DFT results

GdY₂Ag₃In₃ (Amm2) / DFT (PBEsol) / V/N: 23 A^3/atom
alpha-hafnium / revTPSS / V/N: 22 A^3/atom; vs experiment: volume = 22.35 Å³/atom (diffraction)
Ta₄MoSe₁₀ (Cm) / r2SCAN+D3(BJ) / V/N: 22 A^3/atom
C₆H₁₆ClN (P31c), at 0.5 GPa / rVV10 / V/N: 8 A^3/atom; vs experiment: C6H16ClN (P31c) at ambient pressure: volume = 8.60 Å³/atom (120 K, diffraction)
CaWF6 (Fm-3m) / r2SCAN meta-GGA (remark: doubtful: two programs disagree under PBEsol) / V/N: 19 A^3/atom
ZnP2 (Pna21), at 5 GPa / HSE06 hybrid DFT / V/N: 19 A^3/atom; vs experiment: ZnP2 (P43212) at ambient pressure: volume = 19.82 Å³/atom (diffraction)
Mn₂Ti₂CSi₂ (I4/mmm) / PET-OMat-S (machine-learned potential) / V/N: 13 A^3/atom
Bi₂Sn₃Sb₆ (R3m), at 1 GPa / r2SCAN meta-GGA / V/N: 30 A^3/atom
WSnPt2S8 (C2/m) / r2SCAN meta-GGA / V/N: 22 A^3/atom
Al₃B₂Sb₅ (I4̄m2) / DFT (PBEsol) / V/N: 24 A^3/atom
Cu₂HgSiS₂TeSe (P1), -4.5% biaxial strain in the (001) plane / r2SCAN meta-GGA / V/N: 21 A^3/atom
Cu₂Sb₂O₂SSe (P4mm) / MACE-MPA-0+D3(BJ) (machine-learned potential) / V/N: 15 A^3/atom